[RPBE] B2Te5 (I4/m), neutral V_B, periodic cell with 28 atoms: computed widest gap near the Fermi level = 0.608 eV, computed gap between filled and empty levels = 0.000 eV
[HSE06] CdI2-type MgBr2, -0.5% biaxial strain in the (0001) plane: computed widest gap near the Fermi level = 5.668 eV, computed gap between filled and empty levels = 5.668 eV [experimental value: unstrained MgBr2 (P-3m1): band gap = 8.2 eV]
[HSEsol] GaScO3 (Cm): computed widest gap near the Fermi level = 4.376 eV, computed gap between filled and empty levels = 4.376 eV
[HSEsol] ThTe2I2 (C2/m): computed widest gap near the Fermi level = 1.503 eV, computed gap between filled and empty levels = 1.503 eV
[r²SCAN] Cr2CoO4 (I41/amd), Mn_Co, 1/4 substitution: computed widest gap near the Fermi level = 1.616 eV, computed gap between filled and empty levels = 1.616 eV [experimental value: undoped Cr2CoO4 (Fd-3m): band gap = 2.5 eV (single crystal, 10 K, optical conductivity onset from reflectivity)]
[HSE06@PBE] In3P2As (I-4m2): computed widest gap near the Fermi level = 1.076 eV, computed gap between filled and empty levels = 1.076 eV
[HSE06] Zn2Cd2S3Se (P3m1), Hg_Zn (site 1 of 2), 1/8 substitution: computed widest gap near the Fermi level = 1.764 eV, computed gap between filled and empty levels = 1.764 eV
[PBEsol] Ge5SiN8 (F-43m): computed widest gap near the Fermi level = 1.907 eV, computed gap between filled and empty levels = 1.907 eV
[r2SCAN+rVV10] AlGa5P3As3 (P1), neutral As_P (site 1 of 3), periodic cell with 36 atoms: computed widest gap near the Fermi level = 1.537 eV, computed gap between filled and empty levels = 1.537 eV
[HSE06@PBE] Cd5SeTe4 (Cm), neutral V_Te (site 3 of 4), periodic cell with 30 atoms: computed widest gap near the Fermi level = 1.060 eV, computed gap between filled and empty levels = 1.060 eV [experimental value: undoped Cd5SeTe4 (alloy, F-43m): band gap = 1.43 eV (photoluminescence)]
[r²SCAN] SiGe (Pm): computed widest gap near the Fermi level = 0.620 eV, computed gap between filled and empty levels = 0.620 eV [experimental value: Si0.5Ge0.5 (alloy, amorphous): optical gap = 1.45 eV (film, hydrogenated a-Si,Ge:H, about 50 at.% Ge, glow discharge, Tauc plot)]
[PBEsol] NbLaBa2O6 (C2/m), neutral Nb_La, periodic cell with 40 atoms (remark: doubtful: the moment doesn't fit the electron count, so bands are partly filled on this k-mesh): computed widest gap near the Fermi level = 2.476 eV, computed gap between filled and empty levels = 0.000 eV
[revPBE+D3(BJ)] InGaAlN3 (Imm2), Si substituting for In, 1 in 5: computed widest gap near the Fermi level = 1.612 eV, computed gap between filled and empty levels = 0.000 eV
[HSE06+D3(BJ)] Ga3InP3As (P3m1): computed widest gap near the Fermi level = 1.616 eV, computed gap between filled and empty levels = 1.616 eV
[PBE+D3(BJ)] Mo2SSe2Te (P3m1), P_Te (site 2 of 2), 1/6 substitution: computed widest gap near the Fermi level = 0.250 eV, computed gap between filled and empty levels = 0.000 eV
[HSE06@PBE] WMoTe4 (P-6m2), neutral Te vacancy (next to 3 W), 24-atom cell: computed widest gap near the Fermi level = 0.681 eV, computed gap between filled and empty levels = 0.681 eV